Simulation summary

PET-OMat-S (machine-learned potential) gives HfZr₂O₆ (#5) a lowest optical-branch frequency at the BZ center (negative for an imaginary mode) of 30.25 1/cm.
In experiments on Ba0.5Sr0.5TiO3 (alloy, Pm-3m), the optical gap is 3.05 eV (film, spin-coated at 5500 rpm on Si, annealed at 850 C, Tauc plot from reflectance). HSE03 gives ordered Ba₀.₅Sr₀.₅TiO₃ (#123) (ordered, space group P4/mmm, 33% unlike pairs) (remark: doubtful: the cells may differ in a second way, such as a distortion that only some of them made, so their differences needn't come from the stated change) a calculated energy gap of 2.92 eV.
GLLB-SC gives Si3CO8 (C2) (-1.5% biaxial strain in the (001) plane) an orientationally averaged effective hole mass (harmonic average) of 2.578 m0.
PBE predicts that BaSc₂TiO₆ (#155) (at 10 GPa) has a volume per atom of 12.5 Å3/atom.
PET-OMat-S (machine-learned potential) gives Fe3Pt2Ni5 (C2/m) (+4.5% biaxial strain in the (001) plane, other dimensions held) an elastic strain energy of 27.28 meV/atom and an average in-plane normal stress (+ tensile, − compressive) of 9.139 GPa.
PBEsol gives HfGeO4 (C2/m) an εs of 14.8.
revPBE gives ordered Ba₀.₅Sr₀.₅ZrO₃ (#65) (remark: doubtful: it includes the strain energy of another functional's geometry) a formation energy from the elements of -3.11 eV per atom.
PET-OMat-S (machine-learned potential) predicts that ordered K₀.₅Na₀.₅LiSe (#99) has a compression modulus of 23 GPa.
PBEsol gives MnFeCo₂ (#44) (+2.4% (001) biaxial strain) a lattice parameter a of 2.858 angstrom, a lattice constant b of 4.053 angstrom, a cell length c of 7.898 angstrom, a mass density of 8.300 g/cc, an average nearest-neighbor distance of 2.416 angstrom and a min. Fe–1NN distance of 2.400 angstrom.
MACE-MPA-0 (machine-learned potential) predicts that CdAlGaS4 (I-4) (-3% biaxial strain in the (110) plane) has an elastic strain energy of 11.00 meV/atom and an average in-plane normal stress (+ tensile, − compressive) of -2.553 GPa.
r2SCAN predicts that InGa₂PAs₂ (#44) has a lattice parameter a of 4.059 angstrom, a lattice constant b of 12.14 angstrom, a cell length c of 5.755 angstrom, a mass density of 5.095 g/cc and an average nearest-neighbor distance of 2.423 angstrom.
GFN1-xTB (tight binding) gives an ultrathin sheet of ordered MoSe₀.₅S₁.₅ (uniaxial ε = +0.8% along the shortest lattice translation) an average electron effective mass of 0.54 m0.
PBEsol predicts that ordered Cd₀.₅Zn₀.₅S (#115) has a volume per atom of 21.8 Å3/atom.
In experiments on Ag (P63/mmc), the volume is 17.81 Å³/atom (diffraction). LDA gives hcp Ag (P63/mmc) a volume per atom of 16.1 Å3/atom.
r2SCAN predicts that Ba2TiRuO6 (P4/mmm) (-3% biaxial strain in the (001) plane, other dimensions held) has an electronic density of states near the Fermi level (within about 0.2 eV) of 0.162 states/eV per atom, a spin polarization near the Fermi level of -16.41 % and a max. atomic spin moment ms of 1.279 μ_B.
MS2 predicts that FeNiB2 (P2/c) has a total magnetic moment per atom of 0.15 μB/atom.